Simulation summary

In experiments on CdTe (P63mc), the band gap is 1.47 eV (film, UV-Vis absorption).
Q: What does HSE03 give for the wurtzite CdTe (10-10) surface (15.9 Å film)?
A: The computed minimum direct band gap is 1.781 eV.

Task: estimate the PET-MAD-S 1.6 (machine-learned potential) result for a H$_{i}$[0] center in TiTaSi$_4$ (titanium tantalum silicide) (Amm2) (30-atom cell, from the pure elements).
Answer: E$_{form}$ 1.36 eV

Q: What does PBE+D3(BJ) give for ordered H$_2$Mg$_{0.5}$Cd$_{0.5}$O$_2$ (C2/m)?
A: The computed electronic band gap is 2.44 eV.

In experiments on SnO2 (P42/mnm), the electron affinity is 4.8 eV.
Task: estimate the PBE result for the alpha-PbO2-type SnO$_2$ (100) surface (Pbcn) (9.6 Å film).
Answer: EA 6.87 eV

Task: estimate the HSE06@PBE result for a two-dimensional crystal of GaS (gallium sulfide).
Answer: valence band maximum below the vacuum level 6.71 eV

When PbS (Fm-3m) is measured, the electron affinity is 4.6 eV (300 K).
Task: estimate the HSE06@PBE result for the (001) surface of galena (PbS) (Fm-3m) (14.7 Å film).
Answer: EA 3.37 eV

Task: estimate the PET-MAD-S 1.6 (machine-learned potential) result for intermetallic Li$_2$Pt (P6/mmm).
Answer: ΔH$_f$ -0.56 eV atom⁻¹

Q: What does PBE+D3(BJ) give for HfVS4 (P2/m)?
A: The net magnetic moment μ is 0.17 μ_B/atom.

Q: What does CHGNet 0.3.0 (machine-learned potential) give for the BaFe$_2$P$_2$O$_8$ (100) surface (P-1) (12.1 Å film) (remark: doubtful)?
A: The surface energy σ is 0.29 J/m^2.

Q: What does rev-vdW-DF2 give for a Mo$_{Te}$[0] center (site 1 of 3) in ordered W$_{0.5}$Mo$_{0.5}$Se$_{0.5}$Te$_{1.5}$ (P3m1) (24-atom cell, from the pure elements)?
A: The E$_{form}$ is 3.93 eV.

Q: What does PBEsol give for a two-dimensional crystal of Bi$_2$S$_3$ (bismuth sulfide)?
A: The EA is 5.48 eV.

Task: estimate the PBEsol result for In$_4$N$_3$Br$_2$Cl (Cm) (remark: doubtful: the cell and its end members may not have kept one structure).
Answer: mixing enthalpy with respect to Cm In$_4$N$_3$Cl$_3$ and Cm In$_4$N$_3$Br$_3$ -0.301 meV per atom

Q: What does PBE give for the ordered NbAs$_{0.5}$P$_{0.5}$ (100) surface (Imm2) (6.8 Å film)?
A: The electronic DOS in a window of about ±0.2 eV centered on the Fermi energy is 0.665 states/eV per atom.

Task: estimate the PBEsol result for the (100) surface of La3Sc (Imm2) (5.4 Å film).
Answer: work function φ 2.87 eV

Task: estimate the PBE result for the PbSi$_2$Ge$_3$ (010) surface (Imm2) (12.2 Å film).
Answer: electronic DOS in a window of about ±0.2 eV centered on the Fermi energy 0.204 states/eV per atom

Task: estimate the PBE result for the (010) surface of HfGeO4 (Cmmm) (13.4 Å film).
Answer: surface energy σ 1.02 J/m^2

Task: estimate the PBEsol result for a Va$_{Sn}$[0] center (site 1 of 4) in Sn$_4$Si$_4$C$_5$Ge$_3$ (Pm) (32-atom cell).
Answer: electronic DOS in a window of about ±0.4 eV centered on the Fermi energy 0.184 states/eV per atom

Task: estimate the r2SCAN result for the (010) facet of iridarsenite (IrAs$_2$) (P2$_1$/c) (12.2 Å film).
Answer: valence band maximum below the vacuum level 5.08 eV

Task: estimate the MACE-MPA-0 (machine-learned potential) result for Li$_4$SrN$_2$ (lithium strontium nitride) (I4$_1$/amd).
Answer: incompressibility 50 GPa

Q: What does LAK give for Ag substituting for Ir in Zr2Ir (I4/mcm) (1 in 8)?
A: The electronic DOS in a window of about ±0.4 eV centered on the Fermi energy is 1.024 states/eV per atom.

Task: estimate the PBEsol result for a Sb$_{Te}$ center in ordered GeS$_{0.5}$Te$_{0.5}$ (Pm) (under -1% of biaxial strain in the (001) plane (on the ordered crystal's own axes), 1 in 8).
Answer: a-axis length 4.133 Å, lattice parameter b 3.924 Å, cell length c 5.760 Å, average nearest-neighbor distance at the 6-coordinate dopant site 2.833 Å and relative change in mean atomic volume -0.753 %

Task: estimate the MACE-MPA-0 (machine-learned potential) result for the ZrSiC$_2$ (11-20) surface (P6$_3$mc) (4.9 Å film).
Answer: surface energy σ 0.99 J/m^2

Task: estimate the PBEsol result for Pb substituting for Al (site 3 of 5) in Al5P2As3 (R3m) (1 in 15) (remark: doubtful: it relaxed to a cell whose proportions differ from the given one's by over 8%).
Answer: substitutional energy 2.22 eV

Task: estimate the PBE result for YAlN2 (P4/mmm).
Answer: incompressibility 173 GPa

Q: What does PBEsol give for the intermetallic FeGa (110) surface (Pm-3m) (10.2 Å film)?
A: The work function φ is 4.64 eV.

Q: What does r2SCAN give for intermetallic CoNiCu (Imm2) (remark: doubtful: it includes the strain energy of another functional's geometry)?
A: The ΔH$_f$ is 0.09 eV atom⁻¹.

Task: estimate the SCAN result for a F$_{i}$[0] center in LiMnF$_3$ (lithium manganese fluoride) (P6$_3$22) (30-atom cell) (remark: not the ground state).
Answer: net spin magnetization integrated over the cell 29 Bohr magnetons and largest local magnetic moment (spin contribution) 4.631 Bohr magnetons

When In2O3 (Ia-3) is measured, the ionisation energy is 8.15 eV.
Q: What does r2SCAN give for the (010) surface of In2O3 (Pbcn) (5.5 Å film)?
A: The valence band maximum below the vacuum level is 6.48 eV.

Task: estimate the PBEsol result for Pb$_4$CdSTe$_4$ (R3m).
Answer: volume 30.3 Å³/atom

Q: What does r2SCAN give for a Va$_{Cu}$[0] center in intermetallic CuAl$_7$ (C2/m) (32-atom cell)?
A: The mean outward displacement of first-shell atoms from the defect site is 0.002 Å and the max. displacement of host atoms is 0.037 Å.

Task: estimate the PBE result for Se substituting for N (next to 6 Nb) in ZrNbN2 (P-3m1) (1 in 16).
Answer: a-axis length 3.125 Å, cell length c 11.24 Å, average nearest-neighbor distance at the 6-coordinate dopant site 2.454 Å and relative change in mean atomic volume 4.384 %

Task: estimate the LDA result for a Ge$_{Ga}$ center (site 3 of 6) in Ga$_3$N$_2$P (P3m1) (1 in 18) (remark: doubtful: it includes the strain energy of another functional's geometry).
Answer: substitutional energy 0.92 eV